First-principles data

orthorhombic CaCl2 in Pnnm (+2% biaxial strain in the (100) plane) was studied in PBEsol (remark: without LO-TO splitting), where its highest zone-center phonon frequency equals 243 cm-1.
Within SevenNet-0 (machine-learned potential), SnHfMg2O6 in R3 (remark: without LO-TO splitting) is found to have a highest zone-center phonon frequency of 682 cm-1.
Al2B2N3P in Cm was studied in RPBE (remark: doubtful), where its hole mass (harmonic mean over directions) equals 0.463 m_e.
Within PBEsol, NbTa2Ge6 in C222 is found to have a formation energy of -0.4 eV/atom.
Within r2SCAN+rVV10, zirconium(IV) sulfide (ZrS2) in P-3m1 is found to have a volume of 23 Å³/atom.
Within PBE, BiLiCs2Cl6 in Fm-3m is found to have a calculated band gap of 3.6 eV.
Within GFN1-xTB (tight binding), rock-salt GaN in Fm-3m (-0.8% uniaxial strain along [111]) is found to have an energy relative to the unstrained cell of 0.353 meV/atom and a uniaxial stress, positive in tension of -1.303 GPa.
Zr2CO in R-3m was studied in PBE, where its density of states within about 0.2 eV of the Fermi level equals 0.302 states/eV per atom and its mean Fermi velocity equals 6.571 10⁵ m/s.
When PtCu3 (Pm-3m) is measured, the formation enthalpy is -43.2 kJ/mol. PtCu3 in Pm-3m was studied in PBE, where its formation energy equals -0.1 eV/atom.
Within PBE, WNbCN in P3m1 (+1.5% isotropic strain within the (0001) plane) is found to have a volume of 11 Å³/atom.
NbSi2C3 in I-4m2 was studied in PBEsol, where its density of states within about 0.2 eV of the Fermi level equals 0.420 states/eV per atom.
Within PET-MAD-S 1.6 (machine-learned potential), AlAgZn2 in F-43m is found to have a volume of 16 Å³/atom.